Calculated properties

Compound, Space group, lab value, Theory, Remark, Result
monoclinic BiLa9P6S2, P2/m, -, "r2SCAN, with independent particles", -, extinction coefficient k of the film at 193 nm 2.05; n_film(193 nm) 2.09; film thickness required to reach an optical density of 3 at 193 nm 51 nm
HfZrO, P31m, -, r2SCAN, -, ΔEf -1.94 eV/atom
Ti4Si2N7, P-3m1, -, r2SCAN, -, "smallest principal value of ħω_p 0.14 eV; intermediate-to-maximum principal plasma frequency ratio 1; planar-surface αs 45 %; T_vis (daylight, 200 nm thick film) 9 %; quasi-static Q_LSPR (−ε1/ε2) at 555 nm 0.00; reflectance at 555 nm 7 %"
Ca2CrVO6, P21/c, -, r2SCAN+U, -, calculated direct band gap 1.17 eV
hexagonal niobium mononitride, P-62m, "NbN (hexagonal epsilon-NbN, P63/mmc): shear modulus = 200.5 GPa (ceramic, 300 K, ultrasonic interferometry); NbN (ε, hexagonal, P63/mmc): Young's modulus = 480 GPa", r2SCAN, -, shear modulus 177 GPa; tensile modulus 444 GPa
CuSCN, P63mc, -, HSE06, -, net magnetic moment μ 0.00 μB per atom
trigonal PdBi3Ge2Sb3O18, P312, -, "r2SCAN+rVV10 with the gap of HSE06, with independent particles", -, extinction coefficient k of the film at 193 nm 1.14; n_film(193 nm) 2.28
trigonal lanthanum titanium tungsten oxide La4Ti2W7O27, P-3, -, r2SCAN, -, ΔEf -2.81 eV/atom
rhombohedral AlFe14CrTi6Si6, R-3, -, r2SCAN, -, calculated VBM–CBM gap 0.25 eV
tetragonal ZnGe5P2, P-4m2, -, r2SCAN, -, V/N 21.4 A^3/atom
K4Ba3Bi7O21, P4/mmm, -, r2SCAN+rVV10, -, reflectance contrast between polarisations at 555 nm 0 points
hexagonal nickel(II) telluride, -, -, r2SCAN, the magnetic order is undecided, net magnetic moment μ 0.00 μB per atom